[MACE-MPA-0 (machine-learned potential)] spinel ZnSc2O4: longitudinal wave speed c_L in a polycrystal = 7.691 km/s, polycrystalline transverse sound velocity = 4.060 km/s, Θ_D (elastic) = 586.3 K
[DFT-LDA] Ga2YB3N6 [P3m1]: calculated electronic band gap = 0.00 eV
[DFT (PBEsol)] cubic SrSnO3, [001] axis strained uniaxially by -2%: mean clamped-ion dielectric constant = 4.441, isotropically averaged refractive index n(λ → ∞) = 2.107
[DFT (PBE)] LaTaO4 [P2/c]: volume per atom = 14.1 Å^3/atom; vs experimental value: LaTaO4 (Cmc21): volume 13.72 Å³/atom (diffraction)
[PET-OMat-S (machine-learned potential)] CeIr2Ga2 [I4/mmm]: volume per atom = 18.5 Å^3/atom
[SevenNet-0 (machine-learned potential)] NiRhAl2 [P4/mmm]: minimum optical phonon frequency ω_min at the Γ point (imaginary modes negative) = 116.6 cm⁻¹
[DFT (PBEsol)] Al2SeS, isolated sheet, +2% in-plane biaxial strain: calculated electronic band gap = 1.84 eV
[rSCAN] MnGa4 [Im-3m], [111] axis strained uniaxially by +3%: volume per atom = 17.5 Å^3/atom